crystal  symmetry  system  method  remark  result  lab value
BaCa2O3  Immm  -  HSE06  without LO-TO splitting  maximum zone-center phonon frequency (no LO-TO splitting) 397 cm-1  -
In5Al3As4Sb4  R3m, no. 160  -  LDA  doubtful: it includes the strain energy of another functional's geometry  ΔEf -0.2 eV/atom  -
Zr-Au-Li compound ZrAuLi  I4mm, no. 107  -  SevenNet-0 (machine-learned potential)  doubtful: it relaxed to a cell whose proportions differ from the given one's by over 8%  elastic modulus C44 27.67 GPa; Poisson's ratio (Hill) 0.401  -
Ga4AsP2Sb  I-4  -  PBEsol  -  average electron effective mass 0.06 m_0  -
manganese nitride (Mn3N)  P6_322, no. 182  -  rMS-RPBEl  not the ground state  density of electronic states g(E) within roughly 0.2 eV on either side of the Fermi level 0.542 states/eV per atom; spin polarization near the Fermi level 6.12 %; maximum local spin moment 2.978 μB  -
cadmium zinc telluride (Cd2Zn3Te5)  I-4m2, no. 119  -  M05  -  computed direct gap Eg,dir 2.572 eV  Cd0.4Zn0.6Te (alloy, zinc blende, F-43m): optical gap 1.7 eV (film, direct; thermally evaporated, annealed at 400 C in Ar, UV-VIS-NIR spectroscopy)
Zr3Pd4As4  I-42m  -  r2SCAN  -  computed direct gap Eg,dir 0.956 eV  -
Rh-Pt-Zn compound RhPt2Zn  P4/mmm, no. 123  -  HSE06  -  V/N 14 A^3/atom  -
Y-Zn-Al-Ga compound Y6Zn3AlGa2  Immm, no. 71  +2.4% strain applied along the [001] axis  PBEsol  -  V/N 22 A^3/atom  -
indium gallium aluminum nitride (In2Ga3AlN6)  P3m1, no. 156  -  r2SCAN  -  lowest ω_opt(Γ) (< 0 if imaginary) 59.00 cm-1; average lattice thermal conductivity at room temperature 73.83 W/mK; basal-plane (⊥ c) lattice thermal conductivity at room temperature 89.34 W/mK; direction-averaged lattice contribution to the thermal conductivity at room temperature with every element isotopically pure 78.68 W/mK  -
inverse Heusler Fe2NiSi  -  -  vdW-DF  -  ΔEf -0.2 eV/atom  -
GaPbIO6  P312, no. 149  -  sX-LDA  -  computed VBM–CBM gap 2.9 eV  -
Ru-Sn compound RuSn2  I4/mcm, no. 140  -1.6% (100) biaxial strain  HSE06  -  density of electronic states g(E) within roughly 0.2 eV on either side of the Fermi level 0.459 states/eV per atom; energy relative to the unstrained structure 8.611 meV per atom; half-trace of the in-plane stress tensor (compression negative) -4.496 GPa  -
lanthanum gallium selenide (LaGaSe2)  P2_1, no. 4  +2% (001) biaxial strain  PBEsol  -  lowest ω_opt(Γ) (< 0 if imaginary) 40.10 cm-1  -
TiRhSi  P63/mmc  -  r2SCAN  -  crystallographic density Dx 7.096 g/cm^3; average nearest-neighbor distance 2.528 Å; a-axis lattice constant 4.257 Å; unit-cell edge length c 5.334 Å; average Si-site bond length (11 nearest neighbors) 2.680 Å  -
HfSn2GeO8  Pmmm, no. 47  -  r²SCAN+rVV10  -  average electron effective mass 0.28 m_0  -
indium gallium aluminum phosphide (In2GaAlP4)  P3m1, no. 156  at a pressure of 4 GPa  r²SCAN+rVV10  -  V/N 22 A^3/atom  -
RbCa2BO3Br2  R32  -  HSE06  -  computed VBM–CBM gap 5.4 eV  -
ruthenium monosilicide  Pnma, no. 62  at the lattice parameters of NiSi  HSE06  -  lowest ω_opt(Γ) (< 0 if imaginary) 138.3 cm-1  -
IrCoSi2  P21  -  MACE-MPA-0 (machine-learned potential)  -  V/N 12 A^3/atom  -
zirconium tantalum carbide (ZrTaC)  P2_1/m, no. 11  -  r²SCAN+SOC  -  ΔEf -0.7 eV/atom  -
Ti8CuAgZn2  I4/mmm  -  TM  -  density of electronic states g(E) within roughly 0.4 eV on either side of the Fermi level 0.800 states/eV per atom  -
CdAgPt2In2  P-4m2  -  PET-OMAD-S (machine-learned potential)  -  lowest ω_opt(Γ) (< 0 if imaginary) 52.93 cm-1  -
Ta-Rh-Pt-Pd compound TaRhPtPd  I-4m2, no. 119  -  optPBE-vdW  -  ΔEf -0.6 eV/atom  -
CrRh4  I4/m  +0.5% uniaxial strain along [100]  MGGAC  -  density of electronic states g(E) within roughly 0.2 eV on either side of the Fermi level 0.957 states/eV per atom; spin polarization near the Fermi level 23.80 %; maximum local spin moment 3.069 μB  -
Nb-Rh-Al compound NbRh3Al2  P4/mmm, no. 123  -  SevenNet-0 (machine-learned potential)  -  elastic modulus C44 56.80 GPa; Poisson's ratio (Hill) 0.401; longitudinal sound velocity vl (polycrystalline) 5.745 km/s; shear sound speed (polycrystalline) 2.335 km/s; Debye temperature from elastic constants 324.3 K  -
Zn5Se4Te  R3m, no. 160  -  LDA  -  average electron effective mass 0.08 m_0  -
Hf2Nb2CN3  Pmm2, no. 25  -  HSE06  -  computed VBM–CBM gap 0.0 eV  -
tin germanide (Sn3Ge4)  R-3m, no. 166  -  PET-OMAD-S (machine-learned potential)  -  V/N 28 A^3/atom  -
CuAu-ordered GaAlN2  P-4m2, no. 115  [100]–[001] shear strain: +2.25%  r2SCAN  -  average nearest-neighbor distance 1.900 Å; min. Al–1NN distance 1.883 Å; maximum distance from Al to its first-shell neighbors 1.900 Å  -
RbIrSe2  R3m  -  r2SCAN  -  directionally averaged hole effective mass (harmonic mean) 0.919 m_0  -
sodium niobium oxide  P4mm, no. 99  -  r2SCAN  -  V/N 12 A^3/atom  NaNbO3 (Pbcm): volume 11.92 Å³/atom (diffraction)